compound & space group & system & measured & method & remark & result \\
\hline
WMo2S6 & - & sheet & - & DFT-PBE & - & reciprocal of the direction-averaged inverse hole effective mass 0.707 mₑ \\
Bi6Se2Te7 & C2/m & - & - & rev-vdW-DF2 & - & reciprocal of the direction-averaged inverse hole effective mass 0.113 mₑ \\
GaAlS$_{3}$ & No. 155 & - & - & DFT-PBE & - & reciprocal of the direction-averaged inverse hole effective mass 0.624 mₑ \\
Mg2GeO4 & Fd-3m & - & - & MS2 & - & reciprocal of the direction-averaged inverse hole effective mass 0.880 mₑ \\
ordered AlP$_{0.25}$As$_{0.75}$ & No. 25 & +3% biaxial strain parallel to (001), zero out-of-plane strain & - & PBEsol+D3(BJ) & - & reciprocal of the direction-averaged inverse hole effective mass 0.248 mₑ; E$_{strain}$ 20.41 meV atom⁻¹; average of the two in-plane principal stresses (tension taken as positive) 4.756 GPa \\
SnSi5C6 & Cm & - & - & DFT-r2SCAN & - & reciprocal of the direction-averaged inverse hole effective mass 0.524 mₑ \\
MgHf$_{2}$O$_{5}$ & No. 63 & +1.5% [001] uniaxial strain & - & DFT-PBEsol & doubtful & reciprocal of the direction-averaged inverse hole effective mass 1.051 mₑ \\
BiSbSeTe$_{2}$ & - & 2D sheet & - & DFT-PBEsol & - & reciprocal of the direction-averaged inverse hole effective mass 0.235 mₑ \\
Na$_{2}$BiNbO$_{6}$ & No. 146 & - & - & DFT-PBE & - & reciprocal of the direction-averaged inverse hole effective mass 4.311 mₑ \\
GaAlO3 & R3c & - & - & WC & - & reciprocal of the direction-averaged inverse hole effective mass 1.491 mₑ \\
Sc2BiAlO6 & R3 & on the lattice of Sc2InAlO6 & - & DFT-r2SCAN & - & reciprocal of the direction-averaged inverse hole effective mass 1.752 mₑ \\
H4MnO2Br2 & C2/m & +1% uniaxial strain along [010] & - & DFT-r2SCAN & not the ground state; doubtful & reciprocal of the direction-averaged inverse hole effective mass 1.625 mₑ \\
ZrSnS$_{2}$Se$_{2}$ & No. 156 & - & - & r2SCAN+D3(BJ) & - & reciprocal of the direction-averaged inverse hole effective mass 0.353 mₑ \\
Li$_{2}$AlInTe$_{4}$ & No. 82 & - & - & PBEsol+D3(BJ) & - & reciprocal of the direction-averaged inverse hole effective mass 0.434 mₑ \\
TiSiO$_{4}$ & No. 3 & - & - & DFT-r2SCAN & doubtful & reciprocal of the direction-averaged inverse hole effective mass 2.295 mₑ \\
SnWO$_{5}$ & No. 26 & -1% [001] uniaxial strain & - & r2SCAN+SOC & doubtful & reciprocal of the direction-averaged inverse hole effective mass 4.537 mₑ \\
cubic CsPbBr$_{3}$ & No. 221 & -1.6% [111] uniaxial strain & unstrained CsPbBr3 (Pnma): hole mass = 0.24 m_e (single crystal, angle-resolved photoelectron spectroscopy) & DFT-PBEsol & - & reciprocal of the direction-averaged inverse hole effective mass 0.132 mₑ; E$_{strain}$ 0.393 meV atom⁻¹; tension-positive uniaxial stress -0.186 GPa \\
BaPO3 & P21/c & +3% uniaxial strain along [100] & - & AM05 & - & reciprocal of the direction-averaged inverse hole effective mass 3.166 mₑ \\
chalcopyrite MgSnAs2 & I-42d & - & - & DFT-PBEsol & - & reciprocal of the direction-averaged inverse hole effective mass 0.114 mₑ; G$_{H}$ 21.49 GPa; modulus of elasticity (Hill average) 56.57 GPa; C11 69.75 GPa; C12 41.63 GPa \\
SnSi5 & Imm2 & at 1.5 GPa & - & BLYP & - & reciprocal of the direction-averaged inverse hole effective mass 0.174 mₑ \\
Mg2CdIn2SiO8 & Cm & -1.6% biaxial strain in the (001) plane & - & DFT-PBE & doubtful & reciprocal of the direction-averaged inverse hole effective mass 2.123 mₑ \\
HfAsI & No. 156 & - & - & DFT (LDA) & - & reciprocal of the direction-averaged inverse hole effective mass 0.907 mₑ \\
Ba$_{3}$SrTa$_{2}$O$_{9}$ & No. 164 & - & - & DFT (LDA) & doubtful & reciprocal of the direction-averaged inverse hole effective mass 1.481 mₑ \\
CsInPb$_{2}$F$_{6}$ & No. 146 & - & - & DFT-PBE & doubtful & reciprocal of the direction-averaged inverse hole effective mass 6.364 mₑ \\
ScGaAlN$_{3}$ & No. 156 & - & - & DFT-PBEsol & - & reciprocal of the direction-averaged inverse hole effective mass 0.685 mₑ \\
ordered In$_{0.25}$Al$_{0.75}$N & No. 156 & at 15 GPa & - & PBE+D3(BJ) & - & reciprocal of the direction-averaged inverse hole effective mass 0.769 mₑ \\
SnSSe & - & 2D sheet & - & DFT-r2SCAN & - & reciprocal of the direction-averaged inverse hole effective mass 0.396 mₑ \\
Sr$_{2}$TiSnO$_{6}$ & No. 87 & (001) biaxial strain, ε = +2.4% & - & optB88-vdW & doubtful & reciprocal of the direction-averaged inverse hole effective mass 1.711 mₑ \\
NbN & No. 109 & - & - & DFT-PBEsol & doubtful: the gap is so narrow that the bands may be inverted & reciprocal of the direction-averaged inverse hole effective mass 0.849 mₑ \\
Y$_{2}$GaInN$_{4}$ & No. 119 & - & - & AM05 & - & reciprocal of the direction-averaged inverse hole effective mass 0.850 mₑ \\
GeTiO4 & F-43m & on the lattice of GeSiO4 & - & DFT-r2SCAN & doubtful & reciprocal of the direction-averaged inverse hole effective mass 2.312 mₑ \\
InGa2Al2P5 & R3m & - & - & DFT-PBE & - & reciprocal of the direction-averaged inverse hole effective mass 0.297 mₑ \\